Computed values

1. tetragonal ordered PdPtSi0.25Ge0.75 (I4mm): SOGGA DOS near EF (about ±0.4 eV) 0.192 states/eV per atom, ΔH_mix relative to PdPtGe (P4/nmm) and PdPtSi (P4/nmm) 1.362 meV atom⁻¹
2. hexagonal close-packed Y: HSE06 hybrid DFT DOS near EF (about ±0.4 eV) 1.436 states/eV per atom
3. MgLaNi2Ga2 (P-3m1), neutral Mg vacancy, 24-atom cell: DFT (PBEsol) DOS near EF (about ±0.4 eV) 0.667 states/eV per atom
4. hexagonal HfZrCTe (P63mc): r2SCAN meta-GGA cell parameter a 3.540 angstrom, length of lattice vector c 13.19 angstrom
5. tetragonal IrIn2O6 (001) (P42/mnm), slab thickness = 4.9 Å: MACE-MPA-0 (machine-learned potential) surface energy γ 1.26 J/m^2
6. tetragonal GdCoSi3 (I4mm), Al(Si) center (5-fold site), substituted fraction x = 1/15: r2SCAN meta-GGA ΔE_sub 0.40 eV
7. Ti3Pd2PtIn3 (P-62m): DFT-LDA (remark: doubtful) E_f -0.50 eV atom⁻¹
8. rhombohedral Cd3Sn3WO12 (R3), V(Sn)^{0} center, relative to the pure elements, supercell of 38 atoms: r2SCAN meta-GGA defect formation enthalpy ΔHf 10.55 eV
9. tetragonal YSc2ZrSb2 (100) (I4mm), slab thickness = 8.3 Å: r2SCAN+SOC (remark: doubtful: it includes the strain energy of another functional's geometry) surface energy γ 1.21 J/m^2
10. tetragonal MgLa2CoC (P4/mmm): DFT-LDA DOS near EF (about ±0.4 eV) 0.668 states/eV per atom
11. tetragonal Pt3Cu4 (100) (I4/mmm), slab thickness = 6.8 Å: DFT (PBEsol) DOS near EF (about ±0.2 eV) 0.670 states/eV per atom
12. alpha-PbO2-type GeO2: HSE06 hybrid DFT cell parameter a 4.307 angstrom, b 5.316 angstrom, length of lattice vector c 4.761 angstrom
13. NaLiTa2S4 (P-3m1): SevenNet-0 (machine-learned potential) frequency of the lowest Γ-point optical mode (negative values denote imaginary frequencies) 36.12 cm-1
14. tetragonal Ni8BC3 (P422): SCAN (remark: doubtful: it includes the strain energy of another functional's geometry) ΔH_mix relative to Ni2B (I4/mcm) and Ni2C (I4/mcm) 6.143 meV atom⁻¹
15. TiPo (P63/mmc): MS1 DOS near EF (about ±0.2 eV) 0.697 states/eV per atom, mean carrier speed at the Fermi energy 2.078 10⁵ m/s
16. Cs2RhF4Cl2 (I4/mmm), (100) surface, 13.8 Å film: HSE03 net spin moment 0.11 Bohr magnetons per atom
17. triclinic Rh2Ga5 (P-1), B(i)^{0} center, 28-atom simulation cell: r2SCAN+SOC DOS near EF (about ±0.4 eV) 0.249 states/eV per atom
18. cubic ScIrCoGa (110) (F-43m), slab thickness = 10.7 Å: r2SCAN meta-GGA (remark: doubtful) DOS near EF (about ±0.2 eV) 0.479 states/eV per atom, spin polarization near EF -0.62 %, largest atomic spin magnetic moment 1.481 Bohr magnetons
19. hexagonal CuIn (P6/mmm): BEEF-vdW calculated band gap Eg 0.00 eV
20. cubic Cu3ZnTe4 (P-43m), O(i)^{0} center, relative to the pure elements, supercell of 32 atoms: BEEF-vdW (remark: doubtful: it includes the strain energy of another functional's geometry) defect formation enthalpy ΔHf -0.48 eV
21. tetragonal LaScZn2 (P4/mmm), O(i)^{0} center, 32-atom simulation cell: r2SCAN meta-GGA largest host-atom relaxation distance 0.101 angstrom
22. Nb2TaMo5W (Cm): HSE06 hybrid DFT calculated band gap Eg 0.00 eV
23. orthorhombic ordered Cs0.5K0.5MgSb0.5As0.5 (Imm2): r2SCAN meta-GGA atomic volume 32.6 Å³ per atom
24. orthorhombic Hf6VZn5 (Cmmm): DFT (PBEsol) E_f -0.16 eV atom⁻¹
25. tetragonal Cs4TlCl5 (I4): r2SCAN+SOC (remark: doubtful) directional harmonic mean hole mass ⟨1/mh*⟩⁻¹ 2.442 m₀
26. monoclinic Sn5Te6 (110) (C2/m), slab thickness = 18.6 Å: HSEsol E_vac − EF 4.85 eV
27. NbRhPt3 (Cmcm), (001) surface, 3.9 Å film: DFT (PBEsol) calculated band gap Eg 0.00 eV
28. hexagonal Mg2Si (P-62m): r2SCAN meta-GGA cell parameter a 7.024 angstrom, length of lattice vector c 4.098 angstrom
29. TaNb2WS8 (P-6m2), neutral S vacancy (site 3 of 4), 48-atom cell, from the pure elements: optB88-vdW (remark: doubtful: it includes the strain energy of another functional's geometry) defect formation enthalpy ΔHf 2.69 eV
30. hexagonal LiO (P63/mmc), Au substituting for Li (site 2 of 2), 6.25% Au: HSE03 calculated width of the largest electronic gap close to EF 3.607 eV, calculated energy gap between occupied and unoccupied states 3.607 eV [lab value: undoped LiO (P63/mmc): optical gap = 3.0 eV (powder, 295 K, UV/Vis diffuse reflectance)]
31. orthorhombic CoZnSn (Ama2): r2SCAN meta-GGA calculated band gap Eg 0.00 eV
32. tetragonal Hf3Sb (100) (I-4), slab thickness = 11.1 Å: r2SCAN meta-GGA mean nearest-neighbour (NN) spacing 2.874 angstrom, separation of the film's two opposite outermost atomic planes 10.86 angstrom, minimum distance between any two atoms 2.792 angstrom